DFT results

1. trigonal TaSiC₂ (No. 156), As dopant on a C site (As_C) (site 4 of 6), 1 in every 18 substituted: PET-OMAD-S (machine-learned potential) ΔE_sub 0.15 eV
2. rhombohedral NbTa₂HfC₃ (No. 160), neutral Ta-site vacancy (V_Ta) (6-fold site), supercell size: 28 atoms: DFT (PBE) mean radial displacement of the defect's first coordination shell (positive outward) 0.063 Å, largest host-atom relaxation distance 0.094 Å
3. 4H-carborundum (No. 186), Sb dopant on a Si site (Sb_Si) (site 2 of 2), 1-in-16 doping, with +1.2% equibiaxial strain parallel to (0001): DFT (PBE) (remark: doubtful) ΔE_sub 4.53 eV
4. ZrTaB2 (R-3m), Cl substituting for B, 7.14% Cl: DFT (PBE) cell length a 3.369 Å, cell length c 16.55 Å, avg. dopant–NN distance (6 neighbors) 2.511 Å, change in cell volume per atom 1.794 %
5. cubic AgLi₃ (No. 225): PET-OMat-S (machine-learned potential) E_f -0.17 eV per atom
6. FeCo2Ni2 (I4/mmm): DFT (PBE) cell length a 2.482 Å, cell length c 17.97 Å, ρ_calc 8.737 g/cc, average nearest-neighbour interatomic distance 2.471 Å, minimum atomic pair distance r_min 2.469 Å
7. Cu3NbSe3S (R3m): DFT (PBE) static k value 7.4
8. SnSi3O8 (Immm): GLLB-SC calculated width of the largest electronic gap close to EF 5.917 eV, calculated energy separation between the highest filled and lowest empty states 5.917 eV
9. rhombohedral MgHgTe₂ (No. 160), (112̄0) surface, film 4.6 angstroms in thickness: r2SCAN meta-GGA specific surface energy 0.23 J/m^2
10. monoclinic SnVS₂Se₂ (No. 6), isolated sheet, 1-layer-thick film: PBE+D3(BJ) (remark: doubtful: differences from other cells or methods may come from unequal k-meshes, smearings or other settings) spin polarisation near the Fermi level 52.57 %, largest on-site spin moment 0.934 μ_B
11. AlMnY, (100) slab, thickness: approx. 10 Å, indexing: ordered cell, substitution: As for outermost Al: DFT (PBEsol) (remark: doubtful) workfunction 3.38 eV
12. rutile-type zirconium(IV) oxide, Y dopant on a Zr site (Y_Zr), 1 in every 8 substituted: optB88-vdW (remark: doubtful: it includes the strain energy of another functional's geometry) ΔE_sub 2.26 eV
13. trigonal Ta₄CN (No. 164), neutral C-on-N antisite (C_N), relative to the pure elements, supercell of 24 atoms: PET-OMat-S (machine-learned potential) E_form 0.42 eV
14. KNb4O5F (P4/mmm): r2SCAN meta-GGA cell length a 4.161 Å, cell length c 8.374 Å; vs observed: a = 4.155, c = 8.377 Å (X-ray diffraction)
15. NbVO5 (Cm), (010) surface, 7.4 Å film: HSE06 hybrid DFT calculated Eg^dir 3.416 eV
16. monoclinic Pt₂GeSi (No. 11), (010) surface, film 7.3 angstroms in thickness: DFT (PBEsol) calculated bandgap energy 0.00 eV